First-principles data

MnSi31B16P16 (C2) by DFT-r2SCAN -> B_0 123 GPa
Cu2GeSe3 (Cc) by DFT-r2SCAN -> B_0 68 GPa
SnMgTl2Se4 (I-42m) by r²SCAN+rVV10 -> B_0 31 GPa
Ga2PdLu (Cmcm) by r²SCAN+rVV10 -> B_0 118 GPa
VTi2ZrC4 (Cmmm) by DFT-r2SCAN -> B_0 265 GPa
Th5SbTe4 (P4/mmm) by r²SCAN+rVV10 -> B_0 90 GPa
In15NbAs16 (I-43m) by r²SCAN+rVV10 -> B_0 61 GPa
TiAg2Cs2Te4 (C222) by r²SCAN+rVV10 -> B_0 23 GPa
Pd2Al (Pnma) by DFT-r2SCAN -> B_0 175 GPa
NiMoTi3 (Cmcm) by DFT-r2SCAN -> B_0 159 GPa
Cd31Be8IrTe40 (P1) by r²SCAN+rVV10 -> B_0 46 GPa
LuMnRu (Imma) by DFT-r2SCAN -> B_0 123 GPa
ordered CuAlSe1.5S0.5 (C2) by r²SCAN+rVV10 -> B_0 79 GPa
cristobalite-type boron arsenate by DFT-r2SCAN -> B_0 58 GPa [observed: bulk modulus 49 GPa (powder, high-pressure X-ray diffraction)]
V3Ti2C4 (C2/m) by DFT-r2SCAN -> B_0 235 GPa
BaHfB2O6 (R-3c) by DFT-PBEsol -> B_0 99 GPa
YGa (Cmcm) by r²SCAN+rVV10 -> B_0 74 GPa
In2TeSe (R3m) by r²SCAN+rVV10 -> B_0 26 GPa
2H-barium nickelate (P63/mmc) by r²SCAN+U -> B_0 99 GPa
Th2Zr3Si4 (P41212) by DFT-r2SCAN -> B_0 122 GPa
Co9SmSi4 (I4/mcm) by DFT-r2SCAN -> B_0 199 GPa
MnTl2GeTe4 (I-42m) by r²SCAN+rVV10 -> B_0 28 GPa
Cu3IO4 (Fm-3m) by DFT-r2SCAN -> B_0 151 GPa
Ga2Cu4Sr (I4/mcm) by DFT-r2SCAN -> B_0 93 GPa
Ga6Pt4La (P-6m2) by r²SCAN+rVV10 -> B_0 149 GPa
BaGeS3 (P21/c) by r²SCAN+rVV10 -> B_0 31 GPa
Ca2Zn17 (R-3m) by DFT-r2SCAN -> B_0 80 GPa
Ca12Fe3InAl4Zr8Si4O48 (C2) by r²SCAN+U -> B_0 131 GPa
Zn2Ge3O8 (P4332) by DFT-r2SCAN -> B_0 163 GPa
Rh3MgB2 (P6/mmm) by DFT-r2SCAN -> B_0 218 GPa
In8Ag (I4/mmm) by DFT-r2SCAN -> B_0 46 GPa
Al18Ni9Mn8W (C2/m) by DFT-r2SCAN -> B_0 132 GPa